crystal  symmetry  experimental value  theory  cell volume per atom [Å³ per atom]
cobalt vanadium sulfide (CoV2S4)  C2/m, No. 12  -  r²SCAN  14
intermetallic La4RuCuAu2  Pmm2, No. 25  -  r²SCAN+SOC  26
intermetallic Mg2Sc3Pd4  P-3m1, No. 164  -  SevenNet-l3i5 (machine-learned potential)  18
K2TaNbO6  I4mm  -  r²SCAN-L  13
As4Bi4SSe8Te3  Pm, No. 6  -  MACE-MPA-0+D3(BJ) (machine-learned potential)  27
barium strontium silver antimonide (BaSrAgSb)  F-43m, No. 216  -  r²SCAN  34
hafnium gallium nitride (Hf6Ga2N)  Fm-3m, No. 225  -  rMS-RPBEl  18
CHfN2Ti3  P1, No. 1  -  PBEsol  11
C2Ge8PbSi8Sn  P1, No. 1  -  PBEsol  20
cadmium tin bismuth antimonide (Cd2Sn2BiSb3)  C2, No. 5  -  PET-MAD-S 1.6 (machine-learned potential)  36
Cs2K2Mg4SbAs3  I4mm  -  r²SCAN  31
In4S7Se  Cm, No. 8  -  LDA  22
intermetallic ScAu2Al  Fm-3m, No. 225  -  PET-OMat-S (machine-learned potential)  18
vanadium tungsten boride (V2WB6)  P6/mmm, No. 191  -  r²SCAN  8
BrHHfTe  R3m, No. 160  -  HSE06+D3  21
Zn3S2Te  Imm2  -  r²SCAN+SOC  22
silver copper fluoride (Ag2Cu3F8)  C2/m, No. 12  -  r²SCAN  14
La4BiP2Te  P2/m  -  PET-OMAD-S (machine-learned potential)  30
Sc6Bi3SbTe2  C2  -  MACE-MPA-0 (machine-learned potential)  26
Bi3O4Se2Y  Amm2, No. 38  -  r²SCAN+rVV10  18
lanthanum zinc silicide (LaZnSi)  P6_3/mmc, No. 194  -  r²SCAN+rVV10  22
CdGaAsSe  R3m  -  OFR2  25
intermetallic Sc2ZrCo3  P4/mmm, No. 123  -  r²SCAN  16
vanadium iridium carbide (V2IrC)  R3m, No. 160  -  SevenNet-0 (machine-learned potential)  12
Ge3O12SiZn4  R3, No. 146  -  MACE-MPA-0 (machine-learned potential)  10
intermetallic FeCo2Pd2  P-1, No. 2  -  PET-OMat-S (machine-learned potential)  13
PSeYZr  R3m, No. 160  -  r²SCAN  21
CdPbSeSn2Te3  Pmmm, No. 47  -  PBEsol  29
intermetallic TiCo2Al  Imm2, No. 44  -  PBEsol  12
intermetallic BaPd2Au  R-3m, No. 166  -  PBEsol  24
intermetallic AuNi3In  C2/m, No. 12  -  SevenNet-0 (machine-learned potential)  14
V  Im-3m, No. 229  volume = 13.86 Å³/atom (diffraction)  PBEsol  13